Simulation summary

With DFT (r2SCAN), we obtain for BrIrTe (#156) a theoretical density of 8.07 g/cc, an E_compound − E_competing phases of 21 meV atom⁻¹ and a cohesive energy of the solid of 3.91 eV/atom.

With r2SCAN+rVV10, we obtain for AlMn2NaO6 (#63) a theoretical density of 3.68 g/cc, an E_compound − E_competing phases of 13 meV atom⁻¹ and a cohesive energy of the solid of 5.29 eV/atom.

With r2SCAN+rVV10, we obtain for AuCl6Cs2I (#139) an enthalpy of formation of -1.25 eV/atom.

With r2SCAN+rVV10, we obtain for Bi2Na2O5Sr (#5) a theoretical density of 6.69 g/cc and a cohesive energy of the solid of 4.15 eV/atom.

Calculations on NaBH4 (Cc) with DFT-PBE yield a volume of 10.7 Å3/atom.

With r2SCAN+D4, we obtain for CdI2-type germanium diiodide (#164) (no spin) a theoretical density of 4.99 g/cc.

Calculations on SbSeBr (Pnma) with optB86b-vdW yield a total magnetic moment per atom of 0.00 μB/atom.

Calculations on Cu3NiS4 (#215) with DFT (r2SCAN) yield an enthalpy of formation of -0.23 eV/atom.

With a learned potential, on a structure that the potential relaxed and DFT didn't, we obtain for O11V6 (#15) a V_MLIP (MLIP-relaxed geometry, not DFT-relaxed) of 10.60 Å3/atom, an E_f (MLIP energy and geometry, not DFT-relaxed) of -2.450 eV/atom and a MLP-predicted formation energy with respect to competing phases for a structure relaxed by the MLP only, without DFT of 73 meV atom⁻¹. Experimentally, O11V6 (P-1) has a volume of 10.00 Å³/atom (diffraction) and a formation enthalpy of -4099 kJ/mol (powder, 298.15 K, combustion calorimetry).

With hybrid DFT (HSE06), we obtain for K2NiF4-type Ca2SiO4 (I4/mmm) a calculated electronic band gap of 6.14 eV.

Calculations on ordered SmMg1.5Cd0.5 (#164) with DFT (r2SCAN) (remark: 4f moments left out) yield a total magnetic moment per atom of 0.00 μB/atom.

With DFT-PBE, we obtain for spinel In2MnO4 a total magnetic moment per atom of 0.00 μB/atom.

Calculations on Ra2TiTcO6 (Fm-3m) with r2SCAN+U yield a largest local moment of 1.62 μB, a μ_0M of 0.00 T and an energy change from FM to the most stable non-FM ordering of -83.1 meV per magnetic atom.

Calculations on Ba3In2S5Cl2 (Amm2) with hybrid DFT (HSE06) yield a calculated minimum direct energy gap of 2.76 eV.

With r2SCAN+rVV10, we obtain for CdMnTe2 (#160) a theoretical density of 5.36 g/cc, an E_compound − E_competing phases of 15 meV atom⁻¹ and a cohesive energy of the solid of 2.97 eV/atom.

With DFT (r2SCAN), we obtain for PtSbSe (#198) a theoretical density of 10.07 g/cc, an E_compound − E_competing phases of 19 meV atom⁻¹, a cohesive energy of the solid of 4.05 eV/atom and a density of states at the Fermi energy of 0.44 per eV per atom.

Calculations on O6TeU (#148) with DFT (r2SCAN) yield a theoretical density of 6.60 g/cc, an E_compound − E_competing phases of -21 meV atom⁻¹ and a cohesive energy of the solid of 5.19 eV/atom.

With DFT (r2SCAN), we obtain for BCo4Nd (#191) (remark: 4f moments left out; the magnetic order is undecided) a total magnetic moment per atom of 0.73 μB/atom. When it is measured, the saturation moment per atom is 0.967 μB.

With r2SCAN+rVV10, we obtain for Ti3TaC3O2 (P3m1) a total magnetic moment per atom of 0.00 μB/atom.

With DFT (r2SCAN), we obtain for BeLiP (#186) a theoretical density of 2.16 g/cc, an E_compound − E_competing phases of 45 meV atom⁻¹ and a cohesive energy of the solid of 3.54 eV/atom. Measurements on BeLiP (anti-PbFCl type, P4/nmm) find a density of 1.98 g/cm³.

Calculations on HgNi3S2Sn (#166) with DFT (r2SCAN) yield a volume of 16.2 Å3/atom.

Calculations on β-pentalithium aluminate with DFT-PBE yield a volume of 9.5 Å3/atom. When it is measured, the volume is 9.36 Å³/atom (diffraction).

Calculations on CsCuSe3Zn2 (#40) with a calculation of effective masses (r2SCAN on HSE06's structure, without spin-orbit coupling) yield an average effective mass of holes of 0.50 m0, a smallest principal effective mass of holes of 0.18 m0, a maximum eigenvalue of the hole effective-mass tensor of 12.72 m0, a hole density-of-states effective mass of 1.57 m0, a VB1–VB2 splitting at the VBM of 0.45 eV and a minimum splitting between the top two valence bands near the VBM of 0.36 eV.

With DFT (r2SCAN), we obtain for ilmenite-type manganese metagermanate an enthalpy of formation of -1.89 eV/atom.